Simulation summary

Compound	Symmetry	Case	measured	Theory	Remark	Cell volume per atom [A^3/atom]
CaPbSe2	R-3m	-	-	PET-MAD-S 1.6 (machine-learned potential)	-	28.0
Ga4GeSb2Se	I-42m	-	-	hybrid DFT (HSE06)	-	26.5
TaMo8	I4/mmm	-	-	r2SCAN+D3(BJ)-ATM	-	15.7
V8Au	I4/mmm	+2% biaxial strain in the (001) plane	-	DFT (PBEsol)	-	13.6
B20 MnSi	P213	-	volume 11.82 Å³/atom (diffraction)	DFT (PBEsol)	-	11.2
La3Y3Bi3Te2Se	Cm	-	-	hybrid DFT (HSE06)	-	31.6
K2ScCl5	P4/mmm	-	-	DFT (PBEsol)	-	30.4
BaAg2As2	I4/mmm	-	volume 23.02 Å³/atom (295 K, diffraction)	r2SCAN-L	-	23.8
RuGe2	I4/mcm	-	-	r2SCAN+SOC	-	15.5
Cs2La2ZnCdTe6	Amm2	-	-	SevenNet-l3i5 (machine-learned potential)	-	41.1
vuorelainenite (MnV2O4)	-	-	volume 11.04 Å³/atom (diffraction)	r2SCAN+rVV10	not the ground state	10.8
Be2CuAlS4	I-42m	-	-	DFT (PBEsol)	-	16.1
NbSnPt2Se8	P2/m	-	-	optB88-vdW	-	24.0
SrCu2O2	I41/amd	+2% uniaxial strain along [001]	-	optB86b-vdW	-	14.7
Ga2B4As3Sb3	P3m1	-	-	DFT (PBEsol)	-	18.6
BaCa4Cd	P4/mmm	+3% biaxial strain in the (001) plane	-	HSEsol	-	41.0